First-principles data

Crystal & Symmetry & Case & Method & Heat of formation [eV per atom] & observed \\
\hline
RbSrCo$_{2}$O$_{4}$ & #82 & - & r²SCAN+U & -1.69 & - \\
ZrNb$_{6}$ & #166 & - & r²SCAN & 0.05 & - \\
RbSrPt$_{2}$As$_{2}$ & #164 & - & r²SCAN & -0.82 & - \\
LaMgSiB$_{3}$ & #123 & - & r²SCAN & -0.56 & - \\
demicheleite-(Br) (BiSBr) & Pnma & - & optB86b-vdW & -0.59 & formation enthalpy -168.2 kJ/mol (powder, 298 K, decomposition pressure measurements) \\
Ga$_{2}$GeI$_{2}$ & #156 & - & r²SCAN+rVV10 & -0.15 & - \\
β-K2CO3 & C2/c & - & r²SCAN & -1.91 & K2CO3 (P21/c): formation enthalpy -1151 kJ/mol (298 K) \\
Tl$_{2}$Cu$_{2}$HfS$_{4}$ & #12 & - & r²SCAN & -0.89 & - \\
cadmium selenocyanate (Cd(SeCN)$_{2}$) & #14 & - & r²SCAN & 0.19 & - \\
ThCu$_{2}$Bi$_{2}$ & #164 & - & r²SCAN & -0.20 & - \\
Sr$_{2}$CaP$_{2}$ & #36 & - & r²SCAN & -1.28 & - \\
Zr$_{8}$Ti$_{2}$Sb$_{7}$ & #149 & - & r²SCAN & -0.77 & - \\
Ge5Te2 & P-4m2 & - & r²SCAN+rVV10 & 0.02 & - \\
LiN3 & P6/mmm & - & r²SCAN & -0.17 & LiN3 (C2/m): formation enthalpy 10.8 kJ/mol (298 K) \\
K$_{3}$Ag$_{3}$Bi$_{2}$ & #166 & - & r²SCAN+rVV10 & -0.31 & - \\
beryllium azide (Be(N$_{3}$)$_{2}$) & #115 & - & r²SCAN+rVV10 & 0.18 & - \\
K3VS4 & I-43m & - & r²SCAN+rVV10 & -1.34 & - \\
Y$_{3}$CuC$_{4}$ & #71 & - & PBE & -0.20 & - \\
potassium alanate (KAlH$_{4}$) & #40 & - & r²SCAN & -0.25 & KAlH4 (Pnma): formation enthalpy -183.7 kJ/mol (single crystal, 298 K) \\
Th$_{7}$O$_{12}$Se$_{2}$ & #174 & no spin & HSE06 & -3.69 & - \\
Pt2Ga7Si & P-4m2 & - & r²SCAN & -0.27 & - \\
Ni$_{2}$FeGe & #123 & - & r²SCAN & -0.14 & Ni2FeGe (alloy, Pm-3m): formation enthalpy -103.2 kJ/mol (high-temperature direct reaction calorimetry) \\
LuAgSe$_{2}$ & #166 & - & r²SCAN & -1.33 & - \\
Ba2NiH6 & C2/m & - & r²SCAN & -0.47 & - \\